Computed values

[r2SCAN+rVV10] orthorhombic K₂TiO₂S in Cmcm: B0 = 44 GPa
[r2SCAN+U+rVV10] rhombohedral FeScW₂O₆F₆ in R3: net magnetization = 0.00 μB per atom
[r2SCAN+rVV10] orthorhombic GaMoTe₂ (gallium molybdenum telluride) in Pnnm: ΔEf = -0.31 eV per atom
[r²SCAN] orthorhombic intermetallic HfCuAg₂ in Cmcm: density ρ = 11.24 g cm⁻³, energy above the lowest-energy combination of other phases = 148 meV per atom, cohesive energy = 3.95 eV per atom, total density of states (TDOS) at EF = 0.65 per eV per atom
[r2SCAN+rVV10] NbSe in C2/m: net magnetization = 0.00 μB per atom
[r²SCAN] Co2MnSi in Cmcm: atomic volume = 10.9 Å³/atom; vs expt.: Co2MnSi (Fm-3m): volume = 11.09 Å³/atom (diffraction)
[r²SCAN] orthorhombic Cu₄WO₅ (copper tungsten oxide) in Cmc2₁: ΔEf = -1.20 eV per atom
[r2SCAN+DMFT at 600 K with a fixed double counting] rhombohedral intermetallic Co₃Cu₅ in R3̄m: magnetic-ion share of the DMFT DOS at the gap edge where that share is smaller (0 if gapless or if a wide band sets the gap) = 0.00 %
[r²SCAN] ZnAuF3 in Pmn21: atomic volume = 13.4 Å³/atom
[r²SCAN] trigonal GdZn₃O₄ (gadolinium zinc oxide) in P3̄m1: site magnetic moment (max.) = 6.84 μB, magnetisation μ0M = 0.00 T, magnitude of the spin polarisation P at the Fermi energy = 0.00 %, ferromagnetic stabilization energy relative to the lowest competing magnetic order = -6 meV per magnetic atom
[derived from diffusion Monte Carlo on cohesion (with LDA's fixed nodes) and from the RPA on formation and cohesion (on r2SCAN's orbitals)] monoclinic calcium carbide-II: cohesive energy missed by the RPA = 0.39 eV per atom
[r2SCAN+U] tetragonal Ni₂PdF₆ (nickel palladium fluoride) in P4₂/mnm: atomic volume = 12.1 Å³/atom